DFT results

According to r2SCAN, MnCo₃ [P6̄m2] has a net magnetic moment μ of 2.10 μB per atom. In experiments on Co0.75Mn0.25 (alloy, Fm-3m), the saturation moment per atom is 0.5 μB (magnetisation).
At the PBEsol level, β-Fe₂PO₅ [I4₁/amd] (+1% uniaxial strain along [110], other dimensions held) shows a net magnetic moment μ of 0.00 μB per atom.
According to AM05, LiCoF₄ [P2₁/c] (-3% uniaxial strain along [100]) (remark: not the ground state) has a net magnetic moment μ of 0.67 μB per atom.
At the PBE level, PtNi₂ [I4/mmm] shows a net magnetic moment μ of 0.55 μB per atom.
According to r2SCAN, SnNiC₂O₆ [R3̄] has a net magnetic moment μ of 0.20 μB per atom.
At the PBE level, Fe₅Co₂Ni₃ [P2/m] (-2% uniaxial strain along [010]) shows a net magnetic moment μ of 1.71 μB per atom.
At the WC level, rhombohedral BiFeO₃ [R3c] (+3.6% biaxial strain in the (0001) plane) shows a net magnetic moment μ of 0.00 μB per atom. Measurements on BiFeO3 (perovskite) find a saturation moment per atom of 0.01 μB (in a saturating field, 5 K, weak ferromagnetism of canted antiferromagnet, epitaxial film, SQUID magnetometry).
According to PBE, Fe2RuPb [Fm-3m] has a net magnetic moment μ of 1.45 μB per atom.
According to PBEsol, hcp Ni (-2.4% biaxial strain in the (11-20) plane, other dimensions held) has a net magnetic moment μ of 0.61 μB per atom. In experiments on unstrained Ni (fcc, Fm-3m), the saturation moment per atom is 0.604 μB.
According to LDA, RhNiCu [I4mm] has a net magnetic moment μ of 0.24 μB per atom.
According to PBE, FeCo₃ [Pmm2] has a net magnetic moment μ of 1.85 μB per atom.
At the PBE+U level, SrMgCr₄O₈ [Imm2] shows a net magnetic moment μ of 0.86 μB per atom.
According to PBEsol, LiFe₆Ge₃Si [R3m] (-3.6% uniaxial strain along [0001]) has a net magnetic moment μ of 0.89 μB per atom.
At the revPBE level, a two-dimensional (2D) nanosheet of HfVS₂Se₂ shows a net magnetic moment μ of 0.18 μB per atom.
At the PBEsol level, Co₃Pd [Imm2] (spins alternating (100) planes) shows a net magnetic moment μ of 0.00 μB per atom.
According to PBE, FeCoC₂ [Pmc2₁] has a net magnetic moment μ of 0.73 μB per atom.
According to PBEsol, CrFeCoSi [F4̄3m] (at 5 GPa) has a net magnetic moment μ of 0.64 μB per atom. As measured, CrFeCoSi (alloy, Fm-3m) at ambient pressure has a saturation moment per atom of 0.705 μB (saturation magnetization).
At the LDA level, WReS3Se [P3m1] shows a net magnetic moment μ of 0.06 μB per atom.
According to TPSS, TlBiCr₂O₆ [Pmm2] (on the lattice of TlBiMo2O6) has a net magnetic moment μ of 0.40 μB per atom.
At the SCAN level, Ti₂NbVO₈ [Immm] shows a net magnetic moment μ of 0.17 μB per atom.
At the r2SCAN level, Sr₄IrMnO₈ [P4/mmm] shows a net magnetic moment μ of 0.33 μB per atom.
According to PBE, ScNiO₃ [R3] (on the lattice of GaNiO3) (remark: doubtful: the cells may be in different spin or electronic states, so their differences needn't come from the stated change) has a net magnetic moment μ of 0.07 μB per atom.
At the PBE level, LaRu₃Pb₂ [P6/mmm] shows a net magnetic moment μ of 0.13 μB per atom.
According to HSE06, CaFeOS [Cmc2₁] has a net magnetic moment μ of 0.00 μB per atom.
According to PBE, CoPdNi₂ [I4/mmm] has a net magnetic moment μ of 0.86 μB per atom.
At the PBE+U level, Sr₃NiIrO₆ [R3̄c] shows a net magnetic moment μ of 0.23 μB per atom.
According to HSE06, CdMnSe₂ [Cm] has a net magnetic moment μ of 0.00 μB per atom.
According to PBE, C14 Laves phase NbFe₂ [P6₃/mmc] (remark: doubtful) has a net magnetic moment μ of 0.13 μB per atom.
At the TPSS level, WTi₃O₈ [C2/m] (remark: doubtful: the result may owe much to the strain of another method's geometry) shows a net magnetic moment μ of 0.12 μB per atom.
At the PBEsol level, WCr₃O₈ [Cmmm] (+1.6% biaxial strain in the (001) plane) shows a net magnetic moment μ of 0.66 μB per atom.
At the PBE level, Ba₂TiMnSb₄ [I4̄m2] (+0.75% shear strain between [110] and [001]) (remark: doubtful) shows a net magnetic moment μ of 0.38 μB per atom.
At the PBEsol level, MnO2 [P42nm] shows a net magnetic moment μ of 0.00 μB per atom.